Calculated properties

| compound | space group | case | functional | remark | result | experiment |
|---|---|---|---|---|---|---|
| Cs4I3Br | Im-3m | neutral interstitial O atom (O_i), 32-site supercell | DFT (PBE) | - | greatest distance moved by any host atom 0.563 Å | - |
| PbBi2TiO6 | R3 | neutral Bi vacancy (site 2 of 2), 30-atom cell, from the pure elements | vdW-DF-C09 | doubtful: it includes the strain energy of another functional's geometry | formation energy 4.31 eV | - |
| cubic zinc(II) selenide | - | (110) surface plane, film 10.0 angstroms in thickness | DFT (PBE) | doubtful: it includes the strain energy of another functional's geometry | surface energy per unit area 0.31 J/m^2 | surface energy = 0.6 J/m² ((110) face, fracture energy, fracture experiments) |
| WGeSi | - | (001)-cut slab, ~12 Å thick ({101} of the parent tetragonal lattice), outermost Ge replaced by Pd | DFT-LDA | - | electronic density of states near the Fermi level (within about 0.2 eV) 0.693 states/eV per atom | - |
| Ga3P2As | Imm2 | neutral Ga vacancy (VGa) (next to 1 As and 3 P), 30 atoms per supercell, pure elements as reference | DFT (PBE) | doubtful: it includes the strain energy of another functional's geometry | formation energy 3.52 eV | - |
| calcite-type AlBO3 | R-3c | Si substituting for B, 1 in 8 | mBJ | - | calculated largest energy gap near the Fermi level 4.287 eV; calculated ε(lowest unoccupied) − ε(highest occupied) 3.187 eV | - |
| Hf4Se3Te5 | P3m1 | I substituting for Te (site 1 of 5), 1 in 15 | PBE+D3(BJ) | - | unit-cell parameter a 3.811 Å; cell length c 25.86 Å; average distance from the dopant site to its 3 nearest neighbors 2.965 Å; atomic volume change ΔΩ/Ω_0 0.380 % | - |
| MgO | R-3m | neutral O interstitial, under -2.4% of biaxial strain in the (111) plane, 32-atom cell | hybrid DFT (HSE06) | - | calculated largest energy gap near the Fermi level 6.668 eV; calculated ε(lowest unoccupied) − ε(highest occupied) 6.668 eV | undoped MgO (Fm-3m): band gap = 7.8 eV |